Simulation summary

TiCoAs (space group P-62m), interstitial H; r2SCAN; interstitial hydrogen binding energy -0.65 eV; V(host + one H atom) − V(host) 2.8 Å^3; net cell magnetic moment change ΔM for one added H atom 0.46 μ_B
trigonal Mg3As2; r2SCAN+rVV10; magnetic moment 0.0 Bohr magnetons per atom
Li2MgSiTe2Se2 (space group Pc); r2SCAN; magnetic moment 0.0 Bohr magnetons per atom
TaNF2 (space group Cmcm); r2SCAN+rVV10; magnetic moment 0.0 Bohr magnetons per atom
IrNb3Mo2Te8 (space group Cm); r2SCAN+rVV10; computed band gap 0.0 eV
Ho5Sc3Ir2Al2 (space group F-43m); r2SCAN; bulk modulus B 77 GPa
Co4Ge (space group I4/m); r2SCAN; E_f 0.0 eV atom⁻¹
Mo3S7Br4 (space group R-3m); r2SCAN+D4; area-weighted mean surface energy from the Wulff construction 0.15 J/m2; Wulff area fraction of the main facet family 40 %; flatness of the equilibrium crystal habit 2.63; elongation of the Wulff polyhedron 1; formation energy E_f of 5 nm NPs -0.651 eV atom⁻¹
HAsO3 (space group P1); r2SCAN+D4; calculated density 4.42 g/cm³; ΔE vs. competing phases 31 meV atom⁻¹
ScIn(PO4)2 (space group I-4m2); r2SCAN; bulk modulus B 167 GPa
Cd2Al2Te5 (space group C2); r2SCAN+rVV10; shear modulus of elasticity 16 GPa; Young modulus 41 GPa
Dion–Jacobson layered perovskite CsBa2Ta3O10; r2SCAN+rVV10; bulk modulus B 104 GPa
NiAg27In4 (space group Pm-3m); r2SCAN; volume 18 Å³ per atom
La2Sb2O7Cl2 (space group C2/m), (11-1) surface; r2SCAN; ionization potential 7.4 eV
Zn4Se3S (space group R3m); HSE06; computed E_g^dir 2.48 eV
NdPtSb (space group P63mc); r2SCAN; calculated density 10.46 g/cm³; ΔE vs. competing phases 38 meV atom⁻¹; electronic density of states at the Fermi level N(E_F) 0.25 per eV per atom
CdGeN2 (space group I-42d); HSE06; computed E_g^dir 2.05 eV; calculated density 6.81 g/cm³; ΔE vs. competing phases 72 meV atom⁻¹
KBe4P3 (space group P4/mmm); HSE06; computed band gap 1.3 eV
NaLiBa2B12Se2 (space group C222_1); r2SCAN; magnetic moment 0.0 Bohr magnetons per atom
Au (space group P6_3/mmc), compare: elements; LDA; V_LDA 18.36 Å³ per atom; LDA-calculated formation enthalpy ΔH_f at 0 K 0.101 eV atom⁻¹; vs experiment: Au (Fm-3m): volume = 16.96 Å³/atom (diffraction)
RhPdCu2ZnAl3 (space group P4mm), (110) surface; the study of adsorption in BEEF-vdW (on RPBE's structures); σ_BEEF-vdW(ΔE_ads(H)) 0.10 eV
BaCd2O3 (space group Immm), (010)-oriented surface; r2SCAN; surface energy 0.7 J/m2
NiZr7Te14 (space group P3); r2SCAN; volume 30 Å³ per atom
rutile CrO2 (space group P4_2/mnm); r2SCAN; calculated density 4.94 g/cm³; ΔE vs. competing phases -26 meV atom⁻¹; cohesive energy 5.24 eV atom⁻¹; electronic density of states at the Fermi level N(E_F) 0.14 per eV per atom; vs experiment: density = 4.8 g/cm³ (powder), cohesive energy = 5.16 eV per atom
Cs3SbO (space group P-4m2), (100) surface; r2SCAN (remark: perhaps lowered by a distortion); surface energy 0.2 J/m2
Zr3CoSi3 (space group Cmcm); r2SCAN; calculated density 6.06 g/cm³; ΔE vs. competing phases 12 meV atom⁻¹; cohesive energy 6.02 eV atom⁻¹; electronic density of states at the Fermi level N(E_F) 0.30 per eV per atom
NaNO3 (space group Pnma); r2SCAN+rVV10; bulk modulus B 32 GPa; vs experiment: NaNO3 (nitratine): bulk modulus = 25.8 GPa (single crystal, isothermal, single-crystal XRD)
LaB2C (space group R-3m); PBEsol; volume 13 Å³ per atom
In2Bi (space group P6_3/mmc), (11-20)-oriented surface; r2SCAN (remark: on (11−20), nearest to In); r2SCAN energy of CO2 fragments coadsorbed on neighboring sites 0.90 eV
YZrPt2 (space group Amm2), (010)-oriented surface; r2SCAN; E_vac − E_F 3.6 eV
ScAl9N10 (space group P3m1), (10-12)-oriented surface; r2SCAN (remark: may be polar); surface energy 2.5 J/m2
Ga3AlO6 (space group Pna2_1); r2SCAN+rVV10, averaged at 300 K; direction-averaged hole mass 11.26 m_0